DFT results

## CsAgCl2 (P4/mbm)
PBEsol results
volume: 32.6 Å³ per atom
measured: CsAgCl2 (Cmcm): volume = 29.84 Å³/atom (diffraction)

## Lu3TaO4N2 (P21)
HSE06 results
formation energy: -2.77 eV per atom

## NaCuNi2O6 (C2/m)
r2SCAN results
net magnetic moment: 0.00 μB per atom

## Pb2HgO2Cl2 (C2/m)
HSE06+D3 results
volume: 21.1 Å³ per atom

## LaAu2GaSi (I4mm)
r2SCAN results
bulk modulus: 107 GPa

## (C4H8S2)(Br2) (C2/m)
DD-r2SCANH with spin-orbit coupling results
calculated band gap: 3.19 eV

## Ba5La3As6 (P1), spin polarization neglected
r2SCAN results
density: 5.63 g/cm³
cohesive energy: 4.27 eV/atom
states at Fermi level: 0.58 per eV per atom

## Ag2B4O7 (C2)
r2SCAN+rVV10 results
density: 4.84 g/cm³
cohesive energy: 5.97 eV/atom

## BaLa2H6 (I4/mmm)
r2SCAN results
largest atomic moment: 0.03 μB
magnetisation: 0.04 T
size of the spin polarisation at Fermi level: 14 %
lead of parallel spins over the best other order: 5 meV per magnetic atom

## GaBrCl2 (C2/m)
rev-vdW-DF2 results
net magnetic moment: 0.00 μB per atom

## PaAuZn (P63/mmc)
r2SCAN results
remark: the magnetic order is undecided
net magnetic moment: 0.43 μB per atom

## B2 osmium monosilicide
PBE results
calculated band gap: 0.00 eV
measured: OsSi (P213): band gap = 0.34 eV (direct)

## ordered K1.5Na0.5PdTe2 (Pmm2)
r2SCAN results
calculated band gap: 0.49 eV

## RbPb3O6 (Cm), spin polarization neglected
r2SCAN results
calculated band gap: 0.00 eV

## Mn3ReO6 (Pc)
r2SCAN results
net magnetic moment: 0.00 μB per atom

## Cs2Se (Pbca)
HSE06 under pressure (with r2SCAN's cells and pressures) results
least direct HSE06 gap's slope with the logarithm of the volume: -2.97 eV

## dinickel silicide (I4/mmm)
r2SCAN results
volume: 10.6 Å³ per atom
measured: Ni2Si (P63/mmc): volume = 10.22 Å³/atom (diffraction)

## GeSi2O6 (Fdd2)
PBE results
density: 2.63 g/cm³
cohesive energy: 5.89 eV/atom

## La3Mn2As2F7 (Imm2)
PBE results
formation energy: -2.86 eV per atom

## Mg3Hf2Nb2S8 (Cm)
r2SCAN, on the structure from r2SCAN results
electronic permittivity in r2SCAN: 12.27

## LaPS (Pnma)
r2SCAN results
net magnetic moment: 0.00 μB per atom

## CaBe2P2 (P-3m1)
PBE results
calculated least direct gap: 1.42 eV

## CsRuCl3 (Pm-3m)
r2SCAN+rVV10 results
density: 4.68 g/cm³
energy above competing phases: 258 meV/atom
cohesive energy: 3.49 eV/atom
states at Fermi level: 0.86 per eV per atom

## NaRuB2O6 (P21)
r2SCAN results
largest atomic moment: 1.23 μB
magnetisation: 0.00 T
lead of parallel spins over the best other order: -247.8 meV per magnetic atom

## Ca3CrN4 (Pmn21)
PBE results
net magnetic moment: 0.00 μB per atom

## Mn3RhIr4 (Cmmm), transition: Curie
PBE force theorem results
Curie-Weiss temperature by the force theorem: -417 K
magnon bandwidth by the force theorem: 299 meV
spin-wave stiffness by the force theorem: 1583 meV Å²

## CsThICl3F (Pnma)
r2SCAN+rVV10 results
volume: 36.9 Å³ per atom

## Y2Fe (I4/mcm)
PBE results
volume: 24.0 Å³ per atom

## La2ScGaO6 (R-3)
r2SCAN results
formation energy: -3.39 eV per atom

## Cs2Fe(SO4)2 (C2/m)
r2SCAN results
largest atomic moment: 3.49 μB
magnetisation: 0.00 T
lead of parallel spins over the best other order: -3 meV per magnetic atom

## Ni2SiP3 (Pm)
r2SCAN results
net magnetic moment: 0.00 μB per atom

## Na11Mn8(PO4)P8 (P2)
r2SCAN results
formation energy: -1.08 eV per atom